Calculated properties

Formula; Symmetry; Case; Theory; Remark; Result; expt.
Ba3FeTiN4; P21/m; -; r²SCAN; -; magnetic moment 0.0 μB/atom; -
Nb4Si; P4/nbm; -; r²SCAN; -; magnetic moment 0.0 μB/atom; -
Y2Ge3N4; P-421m; -; the learned potential PET-MAD, at its own relaxed structure and not DFT's; -; "volume in a learned potential, at its own relaxed structure 15.30 Å³ per atom; formation energy in a learned potential, at its own relaxed structures -0.789 eV per atom; energy above rivals in a learned potential, at its own relaxed structures 152 meV per atom"; -
Ti5Cr2C7; P-1; double counting: fixed, bands: pbesol, kelvin: 600; PBEsol+DMFT at 600 K with a fixed double counting, paramagnetic; -; "paramagnet's gap by DMFT 0.0 eV; mass enhancement by DMFT 1.54; electronic heat capacity coefficient γ by DMFT, per formula unit 24.7 mJ/(mol K²); paramagnet's largest lasting local moment along one axis by DMFT 0.69 μB; largest instantaneous local moment along one axis by DMFT 2.04 μB"; -
MnSi2B2O8; Pnma; -; r2SCAN+U; the magnetic order is undecided; "largest atomic moment 4.37 μB; magnetisation 0.00 T; lead of parallel spins over the best other order 0.0 meV per magnetic atom"; -
Mg19SbCN9S2; P63/mmc; (0001) face; r²SCAN; may be polar; surface energy 1.4 J/m2; -
CoPtGa2Te6; P21/m; -; PET-MAD, harmonic, on a structure that the potential relaxed and DFT didn't; -; "lowest optical phonon at Γ (negative if imaginary) by a learned potential 17 cm⁻¹; highest phonon at Γ without the LO shift by a learned potential 241 cm⁻¹; lowest phonon among the waves that double the cell (negative if imaginary) by a learned potential -7 cm⁻¹; top of the phonon spectrum by a learned potential 241 cm⁻¹"; -
Bi2TeS2; Pnma; -; r2SCAN+rVV10; -; theoretical band gap 0.8 eV; -
FeGa3O6; C2/c; -; r2SCAN+rVV10; -; "density 5.66 g/cm³; energy above competing phases 33 meV/atom; cohesive energy 5.12 eV/atom"; -
Y12Fe5Pb; Immm; (001) face; LDA; -; work function 3.1 eV; -
Mn3Ru2O10; P42/mnm; -; r2SCAN+U; -; magnetic moment 0.0 μB/atom; -
Ba2CuInS4; C222; -; r²SCAN; -; "density 4.90 g/cm³; energy above competing phases 116 meV/atom; cohesive energy 4.21 eV/atom"; -
TaSe; P21/m; -; r2SCAN+rVV10; -; "density 10.60 g/cm³; energy above competing phases 24 meV/atom; cohesive energy 6.25 eV/atom; states at Fermi level 0.39 per eV per atom"; -
Sc2TcO5; C2/c; -; r²SCAN; -; "density 4.96 g/cm³; energy above competing phases 62 meV/atom; cohesive energy 6.54 eV/atom"; -
CrNbO5; P1; -; r2SCAN+U+rVV10; -; theoretical band gap 0.3 eV; -
Ti; Ibam; no spin; r²SCAN; -; formation energy 0.0 eV/atom; -
Bi2ZrO6; P312; -; r²SCAN; -; theoretical band gap 1.3 eV; -
ordered InAs0.2P0.8; R3m; -; r2SCAN+rVV10; -; "density 4.94 g/cm³; energy above competing phases 4 meV/atom; cohesive energy 3.40 eV/atom"; -
CrRu3; P63/mmc; -; r²SCAN; -; "largest atomic moment 2.39 μB; magnetisation 0.17 T; size of the spin polarisation at Fermi level 3 %; lead of parallel spins over the best other order 66 meV per magnetic atom"; -
Sn3Se5; C2/m; -; r2SCAN+rVV10; -; formation energy -0.4 eV/atom; -
Mn3Ni2Si; Fd-3m; -; r²SCAN; -; "density 6.77 g/cm³; energy above competing phases -40 meV/atom; cohesive energy 4.35 eV/atom; states at Fermi level 0.53 per eV per atom"; -
Sr4CuO5; C2/m; -; r²SCAN; -; formation energy -2.4 eV/atom; -
CuNi9O10; P-1; -; r2SCAN+U; -; "density 6.80 g/cm³; energy above competing phases 26 meV/atom"; -
Na3HfRuO6; R-3c; -; r²SCAN; -; volume 13 Å³/atom; -
CaBi2ZrS6; P-3m1; -; r²SCAN; -; "density 4.78 g/cm³; energy above competing phases 59 meV/atom; cohesive energy 4.19 eV/atom"; -
CaMnBeP2; P-3m1; -; HSE; -; theoretical least direct gap 1.39 eV; -
ZrFe5Ge; P4/nmm; -; r²SCAN; -; theoretical band gap 0.0 eV; -
Zr3O2; Ama2; -; r²SCAN; -; "density 6.70 g/cm³; energy above competing phases 17 meV/atom; cohesive energy 6.89 eV/atom; states at Fermi level 0.20 per eV per atom"; -
BaCu3O4; P4/mmm; -; r²SCAN; -; volume 15 Å³/atom; BaCu3O4 (Cmmm): volume 14.80 Å³/atom (diffraction)
NiPd2Zn; Fm-3m; (211) face; r²SCAN; -; surface energy 1.7 J/m2; -
Cu3SF; P-1; -; r2SCAN+rVV10; -; magnetic moment 0.0 μB/atom; -
Li3Mn(CO3)3; Ama2; -; r2SCAN+U; -; volume 10 Å³/atom; -